In the lab, SnS1.6Se0.4 (alloy, P-3m1) shows a band gap of 1.9 eV (300 K, piezoreflectance).
Q: What does DD-r2SCANH give for ordered SnS₁.₆Se₀.₄ in No. 164?
A: The calculated largest spacing between adjacent energy levels near the Fermi level is 1.815 eV and the calculated E_LUMO − E_HOMO is 1.815 eV.

Q: What does DFT (r2SCAN) give for Y replacing Ca (site 1 of 3) in breyite (calcium metasilicate) in No. 2 (1 in 6)?
A: The cell parameter a is 6.725 Å, the unit cell dimension b is 6.698 Å, the lattice parameter c is 9.289 Å, the average nearest-neighbor distance at the 6-coordinate dopant site is 2.311 Å and the relative variation of the volume per atom is 1.181 %.

Task: estimate the hybrid DFT (HSE06) result for the (010) surface of SrAgBi in Pnma (9.9 Å film).
Answer: E_vac − E_CBM 3.35 eV

Q: What does DFT (r2SCAN) give for Ti2C in I41/amd?
A: The cell parameter a is 6.100 Å and the lattice parameter c is 8.608 Å.

Q: What does HISS give for the (112̄0) face of Hf₄BiAsP₂ in No. 187 (3.7 Å film)?
A: The work function Φ is 4.56 eV.

Task: estimate the hybrid DFT (HSE06) result for Ag substituting for Cu in YCuSnS3 in Ama2 (1 in 6).
Answer: substitutional energy 0.61 eV

Task: estimate the DFT (r2SCAN) result for a thin (101̄0)-oriented layer of Hf₂Ni₄ZnIn (about 7 Å thick, with Pt for the outermost Ni).
Answer: calculated band gap 0.00 eV

Q: What does DFT (PBEsol) give for ordered In₀.₅Ga₀.₅S₀.₂₅Te₀.₇₅ in No. 160?
A: The elastic stiffness coefficient c33 is 64.80 GPa, the elastic stiffness coefficient c44 is 23.05 GPa, the ν_H is 0.318, the polycrystalline longitudinal sound velocity is 3.441 km/s, the transverse elastic wave velocity in the polycrystal is 1.779 km/s and the elastic Debye temperature θ_D is 202.8 K.

Task: estimate the SCAN+rVV10 result for I substituting for S (site 2 of 6) in NbW3S6Te2 in P3m1 (1 in 18).
Answer: DOS near E_F (about ±0.4 eV) 0.217 states/eV per atom

Experimentally, Cd5ZnO6 (alloy, Fm-3m) has an optical gap of 2.88 eV (film, optical absorption).
Q: What does hybrid DFT (HSE06) give for Bi substituting for Cd (site 2 of 3) in Cd5ZnO6 in C2/m (5% Bi)?
A: The calculated largest spacing between adjacent energy levels near the Fermi level is 1.284 eV and the calculated E_LUMO − E_HOMO is 0.000 eV.

Task: estimate the DFT (PBEsol) result for MgLu2TiO6 in P21/c.
Answer: transverse elastic wave velocity in the polycrystal 3.434 km/s and elastic Debye temperature θ_D 514.2 K

Task: estimate the DFT (r2SCAN) result for a neutral vacant Sn site in Sn₄S₅ in No. 87 (36-atom cell, S-rich).
Answer: defect formation enthalpy ΔH_f -0.39 eV